Simulation summary

tetragonal RhTa in P4/mmm, no. 123
functional: r2SCAN meta-GGA
remark: without LO-TO splitting
highest optical phonon frequency at Γ: 198 cm⁻¹

tetragonal Co2RuScC in P4/mmm, no. 123, under biaxial strain of -2% in the (001) plane
functional: PET-OMat-S (machine-learned potential)
remark: without LO-TO splitting
highest optical phonon frequency at Γ: 620 cm⁻¹

orthorhombic Pd5NiHf3Mg3 in Cmm2, no. 35, under 16 GPa
functional: DFT (PBEsol)
remark: without LO-TO splitting
highest optical phonon frequency at Γ: 342 cm⁻¹

Sn3N4 in Pnma
functional: PET-MAD-S 1.6+D3(BJ) (machine-learned potential)
remark: without LO-TO splitting
highest optical phonon frequency at Γ: 756 cm⁻¹

monoclinic Sn2PbCdTe4 in P2/m, no. 10
functional: r2SCAN meta-GGA
remark: without LO-TO splitting
highest optical phonon frequency at Γ: 116 cm⁻¹

orthorhombic ZnCd2SSe2 in Imm2, no. 44
functional: DFT (PBEsol)
remark: without LO-TO splitting
highest optical phonon frequency at Γ: 272 cm⁻¹

rhombohedral TiIn2MgO6 in R3, no. 146
functional: HSE06 hybrid DFT
remark: without LO-TO splitting
highest optical phonon frequency at Γ: 690 cm⁻¹

orthorhombic ScPO4 in Cmmm, no. 65
functional: MACE-MPA-0 (machine-learned potential)
remark: without LO-TO splitting
highest optical phonon frequency at Γ: 826 cm⁻¹

cubic AlPt2Ti in Fm-3m, no. 225, lattice fixed to that of TiCu2Al
functional: r2SCAN meta-GGA
remark: without LO-TO splitting
highest optical phonon frequency at Γ: 347 cm⁻¹

Au2POF5 in Imm2, on the lattice of Ag2POF5
functional: DFT (PBEsol)
remark: without LO-TO splitting
highest optical phonon frequency at Γ: 818 cm⁻¹

Ca3As2P in P-62m, +0.75% uniaxial strain along [0001]
functional: SevenNet-0 (machine-learned potential)
remark: without LO-TO splitting
highest optical phonon frequency at Γ: 383 cm⁻¹

rhombohedral ordered HgSe0.5Te0.5 in R3m, no. 160
functional: rVV10
remark: without LO-TO splitting
highest optical phonon frequency at Γ: 110 cm⁻¹

Mg2Si in Fm-3m, -2% biaxial strain in the (111) plane
functional: N12
remark: without LO-TO splitting
highest optical phonon frequency at Γ: 335 cm⁻¹
expt.: unstrained Mg2Si (Fm-3m): highest zone-centre phonon 267 cm⁻¹ (at 300 K)

rhombohedral In3PO7 in R3m, no. 160
functional: r2SCAN meta-GGA
remark: without LO-TO splitting
highest optical phonon frequency at Γ: 1044 cm⁻¹

orthorhombic GaZnPO in Pca21, no. 29
functional: DFT (PBEsol)
remark: without LO-TO splitting
highest optical phonon frequency at Γ: 481 cm⁻¹

monoclinic W3Ge5As in C2, no. 5
functional: PET-MAD-S 1.6 (machine-learned potential)
remark: without LO-TO splitting
highest optical phonon frequency at Γ: 260 cm⁻¹